{"formula": "tetragonal CuMgCa", "sg": "P4/nmm, tetragonal", "case": "(100) facet, 16.9 Å thick film", "xc": "HSE06 hybrid DFT", "theoretical band gap [eV]": 0.00}
{"formula": "cubic PdTi6Sb", "sg": "Pm-3, cubic", "case": "Mg(Ti), 4.17% Mg doping", "xc": "r2SCAN meta-GGA", "lattice constant a [Å]": 5.133, "mean distance from the doped site to its 14 nearest neighbours [Å]": 3.006, "change in volume per atom [%]": 0.711}
{"formula": "orthorhombic CdSrH4F8", "sg": "F222, orthorhombic", "xc": "TPSSh", "theoretical band gap [eV]": 7.24}
{"formula": "β′-Mg9Si5", "case": "In(Si) (site 3 of 3), site fraction 1/10", "xc": "DFT (PBEsol)", "substitution energy [eV]": 0.43}
{"formula": "Ta2VO6", "sg": "P42/mnm", "case": "W substituting for Ta, 1 in 8", "xc": "mBEEF", "remark": "not the ground state", "net spin moment of the cell [μB]": 11, "largest spin moment on one atom [μB]": 2.489}
{"formula": "face-centered cubic Co", "case": "W(Co), site fraction 1/27", "xc": "r2SCAN meta-GGA", "density of states within about 0.4 eV of the Fermi level [states/eV per atom]": 0.776, "spin polarisation near the Fermi level [%]": -58.70, "largest spin moment on one atom [μB]": 1.963}
{"formula": "RbKZn2P2", "sg": "P-3m1", "case": "(11-20) surface, 6.1 Å film", "xc": "HSE12", "remark": "doubtful: it includes the strain energy of another functional's geometry", "surface energy [J/m²]": 0.53}
{"formula": "cubic AgPtZrMg", "sg": "F-43m, cubic", "case": "Ta(Zr), site fraction 1/8", "xc": "r2SCAN meta-GGA", "density of states within about 0.4 eV of the Fermi level [states/eV per atom]": 0.579}
{"formula": "monoclinic TiZnLa2O6", "sg": "P21/c, monoclinic", "xc": "HSE12s", "theoretical band gap [eV]": 5.13, "measured": "band gap 3.9 eV (powder, diffuse reflectance)"}
{"formula": "Ti3Se4STe", "sg": "Cm", "xc": "rev-vdW-DF2", "density of states within about 0.4 eV of the Fermi level [states/eV per atom]": 0.413, "energy of mixing from Ti3S5Te and Ti3Se5Te in the P31m structure [meV/atom]": -1.965}
{"formula": "orthorhombic SnZr2", "sg": "Pnma, orthorhombic", "xc": "MACE-MPA-0 (machine-learned potential)", "remark": "without LO-TO splitting", "highest zone-center phonon [cm⁻¹]": 170}
{"formula": "Ag3MnP2O8", "sg": "P-1", "case": "neutral P vacancy, 42-atom cell", "xc": "PBE0", "remark": "doubtful", "theoretical widest gap near the Fermi level [eV]": 2.136, "theoretical gap between filled and empty levels [eV]": 2.136, "net spin moment of the cell [μB]": 7, "largest spin moment on one atom [μB]": 3.355}
{"formula": "hexagonal MoZr2B6", "sg": "P6/mmm, hexagonal", "case": "neutral B(i), relative to the pure elements, supercell of 27 atoms", "xc": "DFT (PBEsol)", "formation energy [eV]": 3.97}
{"formula": "rhombohedral Ni3MgF8", "sg": "R-3m, rhombohedral", "case": "ultrathin sheet, 2-layer stack", "xc": "HSE03", "electron affinity [eV]": 3.68}
{"formula": "monoclinic V2MgP2O10", "sg": "C2/m, monoclinic", "case": "Al(V), site fraction 1/6", "xc": "DFT (PBEsol)", "net spin moment of the cell [μB]": 4, "largest spin moment on one atom [μB]": 0.649}
{"formula": "1T-HfTe2", "sg": "P-3m1", "case": "Pb substituting for Hf, 1 in 9", "xc": "r2SCAN+D3(BJ)", "lattice constant a [Å]": 4.023, "lattice constant c [Å]": 6.686, "mean distance from the doped site to its 6 nearest neighbours [Å]": 3.084, "change in volume per atom [%]": 1.339}